Computed values

[HSE] BiGaO3 (Pcca): cell volume per atom = 14.0 Å3/atom
[r2SCANh] ZrTi₃In₂N₂ (P3m1, trigonal): cell volume per atom = 15.0 Å3/atom
[r2SCAN+rVV10] La₃HfO (Pm3̄m, cubic): cell volume per atom = 25.8 Å3/atom
[r²SCAN] KCr3S5 (C2/m): cell volume per atom = 19.2 Å3/atom
[r²SCAN] ZrTi2N (Cmmm): cell volume per atom = 15.2 Å3/atom
[r2SCAN+rVV10] RhHf₆Mo₁₁O₄₈ (Cm, monoclinic): cell volume per atom = 15.0 Å3/atom
[r²SCAN] HfIr₇N₁₆ (P1, triclinic): cell volume per atom = 9.4 Å3/atom
[r²SCAN] Cu₂HgGeSe₃S (Cm, monoclinic): cell volume per atom = 22.3 Å3/atom
[r²SCAN] Sc₂SeS₂ (Fddd, orthorhombic): cell volume per atom = 22.4 Å3/atom
[r2SCAN+U+rVV10] vanadyl molybdate (P4/n, tetragonal): cell volume per atom = 12.7 Å3/atom; vs lab value: volume 13.30 Å³/atom (diffraction)
[HSE] Sr₅Bi₂O₂ (P4/mmm, tetragonal): cell volume per atom = 28.9 Å3/atom
[r²SCAN] Ag24P36H (C2/m): cell volume per atom = 19.4 Å3/atom
[GGA-PBEsol] HfCuGe (Pnma): cell volume per atom = 15.4 Å3/atom
[r²SCAN] hexagonal Sc₃In (P6₃/mmc, hexagonal): cell volume per atom = 23.1 Å3/atom; vs lab value: volume 23.13 Å³/atom (diffraction)
[r2SCAN+rVV10] Ba4Sb4S11 (Pnnm): cell volume per atom = 27.0 Å3/atom
[r²SCAN] YCu₆Si₂ (I4/mmm, tetragonal): cell volume per atom = 13.8 Å3/atom